Simulation summary

Within rev-vdW-DF2, PbSi3C2Ge2 (space group P3m1) (at 2 GPa) (remark: doubtful: the k-mesh, or the interpolation on it, may be too coarse) is found to have a density of electronic states g(E) within roughly 0.2 eV on either side of the Fermi level of 0.170 states/eV per atom.
When unstrained AgCrS2 (R3m) is measured, the volume is 17.93 Å³/atom (4 K, diffraction). Within PET-OMat-S (machine-learned potential), silver chromium disulfide (space group R3m) (-2% uniaxial strain along [0001]) is found to have a volume per atom of 18 A^3/atom.
ordered Sn₀.₅Ge₀.₅O₂ (space group Cmmm) (+1.5% uniaxial strain along [001]) was studied in PBE, where its total energy per atom referenced to zero strain equals 2.129 meV atom⁻¹ and its applied uniaxial stress (σ > 0 for tension) equals 3.880 GPa.
half-Heusler ScPdSb (space group F4̄3m) was studied in rev-vdW-DF2 (remark: doubtful: the gap is so narrow that the bands may be inverted), where its harmonic mean of the directional hole effective masses equals 0.303 m0.
Within PBE, NiAuIn₂ (space group C2/m) is found to have a density of electronic states g(E) within roughly 0.4 eV on either side of the Fermi level of 0.409 states/eV per atom.
A sheet of WTe2 (-1.5% uniaxial strain along a shortest lattice vector) was studied in SCAN, where its effective mass of electrons equals 0.29 m0.
Li₂TlPb (space group Fm3̄m) was studied in PET-OMat-S (machine-learned potential), where its longitudinal sound speed in the polycrystalline material equals 2.494 km/s, its transverse sound velocity vt of the polycrystalline aggregate equals 1.346 km/s and its Debye temperature (elastic) equals 159.9 K.
Measurements on CsPbI3 (Pm-3m) find a = 6.289 Å (cubic perovskite). Within PBE, α-CsPbI3 (space group Pm-3m) is found to have a length of lattice vector a of 6.408 Å, a crystal density of 4.550 g/cc and a nearest-neighbor distance averaged over all atoms of 3.469 Å.
ordered Sr₀.₅Ca₀.₅ZrO₃ (space group P4/mmm) was studied in PBEsol (remark: doubtful), where its harmonic mean of the directional hole effective masses equals 1.248 m0.
Within PBEsol, ordered Sn₀.₅Ge₀.₂₅Si₀.₂₅ (space group P3m1) is found to have a density of electronic states g(E) within roughly 0.2 eV on either side of the Fermi level of 0.145 states/eV per atom.
Within PBEsol, Ba2ScNbO6 (space group P4/mmm) is found to have a theoretical band gap of 0.5 eV.
HfMoSe₂Te₂ (space group P2/m) was studied in r2SCAN, where its formation energy from the elements equals -0.7 eV per atom.
VSi₃C₄ (space group P3m1) was studied in revPBE (remark: doubtful: it includes the strain energy of another functional's geometry), where its formation energy from the elements equals -0.1 eV per atom.
Within LDA (VWN), ordered Nb₀.₇₅Ta₀.₂₅Co₃ (space group R3̄m) is found to have a density of electronic states g(E) within roughly 0.4 eV on either side of the Fermi level of 1.024 states/eV per atom.
An isolated sheet of Ga₅SbSe₉ was studied in LAK (remark: doubtful: it includes the strain energy of another functional's geometry), where its formation energy from the elements equals -0.5 eV per atom.
Within PBE+D3(BJ), CuSnO2 (space group I4mm) is found to have a transverse sound velocity vt of the polycrystalline aggregate of 1.990 km/s and a Debye temperature (elastic) of 267.2 K.